DFT (r2SCAN) gives the (102) surface of LaVC2 in Pnma a surface energy per unit area of 1.4 J/m^2. DFT (r2SCAN) predicts that Sr3Al2F12 in Ia-3d has a ΔHf of -4.0 eV atom⁻¹. DFT (r2SCAN) predicts that Zr3AlN in Pm-3m, cubic has a ΔHf of -1.0 eV atom⁻¹. DFT (r2SCAN) predicts that a neutral vacancy on the hafnium sublattice in ScHf7Pt8Ge8 in F-43m, cubic has a vacancy-induced change in total magnetic moment of 0.00 Bohr magnetons. optB86b-vdW gives Zr2TeI2 in P63/mmc a ρ of 6.70 g/cc, an energy above the convex hull of competing phases of 8 meV atom⁻¹ and a DOS at EF of 0.12 per eV per atom. evGW0 from r2SCAN gives ordered In0.4Al0.6P in Cmc2_1, orthorhombic a minimum vertical QP gap in eigenvalue-only self-consistent GW with fixed W (evGW0) of 2.86 eV. DFT (r2SCAN) predicts that Pb2CuNb3O10 in I41/amd has a net spin moment of 0.0 μB per atom. r2SCAN+rVV10 gives the RhPdZnIn (1 1 0) surface in F-43m, cubic a surface energy per unit area of 1.5 J/m^2. DFT (r2SCAN) gives Sc15HfIrSi15O56 in C2, monoclinic a V/N of 9 Å^3/atom. DFT (r2SCAN) predicts that the MoBe2 (1 1 1) surface in Fd-3m, cubic has a surface energy per unit area of 3.1 J/m^2. r2SCAN+rVV10 predicts that La3PaO7 in Cmcm has a ΔHf of -3.9 eV atom⁻¹. hybrid DFT (HSE06) predicts that PbMn13SeS13 in R3, rhombohedral has a net spin moment of 0.0 μB per atom. DFT (r2SCAN) predicts that the (111) surface of Ge53Te in F-43m has a surface energy per unit area of 0.9 J/m^2. r2SCAN+rVV10 gives the LaNbO4 (1 0 -2) surface in P2_1/c, monoclinic a surface energy per unit area of 1.1 J/m^2. DFT (r2SCAN) gives Ir4Zn in I4/m, tetragonal a ρ of 19.73 g/cc, an energy above the convex hull of competing phases of 29 meV atom⁻¹, a cohesive energy per atom of 6.06 eV atom⁻¹ and a DOS at EF of 0.49 per eV per atom. DFT (r2SCAN) gives NaIr2Si2 in P4/nmm a ΔHf of -0.6 eV atom⁻¹. DFT (r2SCAN) gives the Sc2WB3 (1 3 0) surface in Cmcm, orthorhombic a surface energy per unit area of 2.0 J/m^2. As measured, RuO2 (P42/mnm) has a work function of 4.8 eV. DFT (r2SCAN) predicts that the pyrite-type RuO2 (1 0 0) surface has a workfunction of 5.2 eV. r2SCAN+U+rVV10 predicts that the NaCuO2 (1 0 0) surface in C2/m, monoclinic has a surface energy per unit area of 0.3 J/m^2. hybrid DFT (HSE06) gives PbPoO3 in P2_1/c, monoclinic a theoretical energy band gap of 2.9 eV. r2SCAN+rVV10 predicts that the Hf4AlPb2N2 (0001) surface in P6_3/mmc, hexagonal has a workfunction of 4.5 eV. r2SCAN+rVV10 predicts that the (100) surface of Ba2PdHfO6 in Fm-3m has a surface energy per unit area of 1.6 J/m^2. As measured, As4O8 (Pnma) has a volume of 13.63 Å³/atom (diffraction). r2SCAN+rVV10 predicts that As4O8 in C2/c, monoclinic has a V/N of 15 Å^3/atom. DFT (r2SCAN) predicts that the Ge2Si (1 0 0) surface in I4/mmm, tetragonal has an ionization potential (IP) of 4.8 eV. G0W0@r2SCAN (with r2SCAN's spin-orbit coupling added) gives Pb3GeO5 in Pmc2_1, orthorhombic a smallest direct bandgap in single-shot GW (G₀W₀) with spin–orbit effects of 3.27 eV and a theoretical energy of the minimum direct gap above Eg in G₀W₀ with SO coupling of 0.04 eV. DFT (r2SCAN) gives Ca8Ti7TcO24 in P-1, triclinic a V/N of 11 Å^3/atom. DFT (r2SCAN) predicts that ordered Hf0.5Ti0.5NbC2 in P2/m, monoclinic has a bulk modulus K of 282 GPa. r2SCANh gives Cu16ZnGa6TiB8S32 in P-4, tetragonal a ΔHf of -0.6 eV atom⁻¹. DFT (r2SCAN) gives AgInGeS4 in I-4, tetragonal a ΔHf of -0.5 eV atom⁻¹. RPBE gives the Hf6Cd4Tl2N3 (0001) surface in P3m1, trigonal an energy of oxygen adsorption with the revised Perdew–Burke–Ernzerhof (RPBE) functional of 1.06 eV. DFT (r2SCAN) predicts that Co2CuTe in P-3m1, trigonal has a net spin moment of 0.0 μB per atom. DFT (r2SCAN) gives the YCoGeO5 (1 2 1) surface in Pbam, orthorhombic (no spin) a surface energy per unit area of 1.7 J/m^2.